| Crystal | Space group | Case | Theory | Remark | Result | experimental value |
|---|---|---|---|---|---|---|
| Na2LiTlI4 | Cmmm | -1% biaxial strain in the (010) plane | DFT (r2SCAN) | - | static dielectric constant 13.5 | - |
| LaAuSe$_2$ | C2/m, #12 | ε$_{biax}$ = -2% in the (001) plane | DFT (PBEsol) | doubtful | mean electronic relative permittivity 9.354; long-wavelength refractive index (mean over directions) 3.058 | - |
| MgZnO$_2$ | P$\bar{6}$m2, #187 | uniaxially strained by +1.6% along [1$\bar{1}$00] | DFT (r2SCAN) | - | lattice constant a 3.505 Å; lattice constant c 4.262 Å; density 4.512 g/cm³; mean distance to the nearest neighbour 2.011 Å; shortest distance from Mg to its first shell of neighbours 2.010 Å; longest distance from Mg to its first shell of neighbours 2.131 Å | - |
| Ca4Sc6O13 | I-43m | - | HSE12s | doubtful | hole mass (harmonic mean over directions) 7.945 m_e | - |
| Cs$_2$LiRhF$_6$ | P$\bar{3}$m1, #164 | - | DFT (r2SCAN) | - | lowest optical phonon at the zone centre (negative if imaginary) 44.12 cm⁻¹; mean electronic relative permittivity 2.414; long-wavelength refractive index (mean over directions) 1.554; birefringence (extraordinary less ordinary index) 0.023 | - |
| Zr3Rh2AuAl3 | P-62m | - | vdW-DF-cx | - | formation energy -0.78 eV/atom | - |
| CsAgPo | P4/nmm, #129 | - | CAM-B3LYP+SOC | - | lowest optical phonon at the zone centre (negative if imaginary) 22.72 cm⁻¹ | - |
| SrLa$_2$Se$_3$ | P$\bar{3}$m1, #164 | - | PET-OMat-S (machine-learned potential) | - | lowest optical phonon at the zone centre (negative if imaginary) 80.73 cm⁻¹ | - |
| HfPtCuIn | F$\bar{4}$3m, #216 | - | hybrid DFT (HSE06) | doubtful: it includes the strain energy of another functional's geometry | formation energy -0.70 eV/atom | - |
| TiTa$_2$Mn | P4/mmm, #123 | - | hybrid DFT (HSE06) | without LO-TO splitting | highest zone-center phonon 284 cm-1 | - |
| CuLuS2 | R-3m | - | vdW-DF2 | - | volume 20.5 Å³/atom | CuLuS2 (Pnma): volume = 20.06 Å³/atom (diffraction) |
| Ag$_5$Cu$_3$ | P4/mmm, #123 | - | DFT (PBEsol) | - | bulk modulus 133 GPa | - |
| Y2ZrN3 | I4/mmm | - | DFT (PBEsol) | - | bulk modulus 198 GPa | - |
| Sc2VPO8 | I-4m2 | - | DFT (PBEsol) | - | bulk modulus 161 GPa | - |
| TaNb$_2$W$_2$Mo | Cmmm, #65 | - | PBEsol+SOC | - | density of states within about 0.2 eV of the Fermi level 0.677 states/eV per atom | - |
| Ba3SrBr4I4 | I4mm | - | optB86b-vdW | doubtful: it includes the strain energy of another functional's geometry | formation energy -2.37 eV/atom | - |